First-principles data

SeV [Cmcm, #63], +3% uniaxial strain along [010], other dimensions held
functional: hybrid DFT (HSE06)
largest single-site spin moment (m_max): 2.527 Bohr magnetons

O [P4_2/mnm, #136]
functional: HSE06+D3(BJ)
largest single-site spin moment (m_max): 0.644 Bohr magnetons

Ca3Fe2O9Ru [P4/mmm, #123]
functional: hybrid DFT (HSE06)
largest single-site spin moment (m_max): 3.773 Bohr magnetons

NaMnAsO4 [I-4], spins 120° spiral
functional: DFT (PBEsol)
largest single-site spin moment (m_max): 4.319 Bohr magnetons
E − E(FM start): -7.477 meV per Mn atom

CaVO2H [P4/mmm]
functional: hybrid DFT (HSE06)
largest single-site spin moment (m_max): 1.741 Bohr magnetons

Cs2F4Mn [I4/mmm, #139]
functional: DFT (LDA)
largest single-site spin moment (m_max): 4.809 Bohr magnetons

CoCu4Ni5 [P4/mmm, #123], -2.4% uniaxial strain along [100]
functional: MS1
largest single-site spin moment (m_max): 1.899 Bohr magnetons

BaF6V [R-3, #148]
functional: DFT (LDA)
largest single-site spin moment (m_max): 0.917 Bohr magnetons

CuFe2InS4 [I-42m, #121]
functional: hybrid DFT (HSE06)
largest single-site spin moment (m_max): 3.349 Bohr magnetons

AsGdOZn [P4/nmm, #129]
functional: DFT (r2SCAN)
largest single-site spin moment (m_max): 6.751 Bohr magnetons

Co5F12Tl [Cmmm, #65]
functional: PBE+U
largest single-site spin moment (m_max): 2.790 Bohr magnetons

VMo3SSe7 [P3m1]
functional: DFT (LDA)
largest single-site spin moment (m_max): 0.773 Bohr magnetons

HfVS3Te [P3m1], -3% biaxial strain in the (0001) plane
functional: hybrid DFT (HSE06)
remark: doubtful: the k-mesh, or the interpolation on it, may be too coarse
largest single-site spin moment (m_max): 1.755 Bohr magnetons

MnMoO4 [C2/c, #15], on the lattice of CuMoO4
functional: r2SCAN+rVV10
largest single-site spin moment (m_max): 4.138 Bohr magnetons

BaCaRuAlO6 [F-43m]
functional: DFT (r2SCAN)
remark: not the ground state
largest single-site spin moment (m_max): 1.695 Bohr magnetons

half-Heusler BiNiTb
functional: hybrid DFT (HSE06)
largest single-site spin moment (m_max): 6.043 Bohr magnetons

SrMoF6 [Fm-3m]
functional: DFT (PBEsol)
remark: doubtful
largest single-site spin moment (m_max): 1.234 Bohr magnetons

As2Fe3O8 [P-1, #2]
functional: r2SCAN+rVV10
largest single-site spin moment (m_max): 3.492 Bohr magnetons

C14H20MnN2O10 [P-1, #2]
functional: DD-RSH-CAM
largest single-site spin moment (m_max): 4.707 Bohr magnetons

MnO4Ti [P2_1/c, #14]
functional: r2SCAN+rVV10
largest single-site spin moment (m_max): 2.742 Bohr magnetons

F10Rb4TiV [C2/m, #12]
functional: hybrid DFT (HSE06)
largest single-site spin moment (m_max): 1.882 Bohr magnetons

As2Fe2O7 [P2_1/c, #14], on the lattice of Fe2P2O7
functional: HISS
largest single-site spin moment (m_max): 3.516 Bohr magnetons

ClOV, two-dimensional structure
functional: hybrid DFT (HSE06)
largest single-site spin moment (m_max): 1.870 Bohr magnetons

CoAs2O6 [P-31m]
functional: LAK
largest single-site spin moment (m_max): 2.755 Bohr magnetons
expt.: ordered moment 2.66 μB (for Co, low-temperature neutron powder diffraction)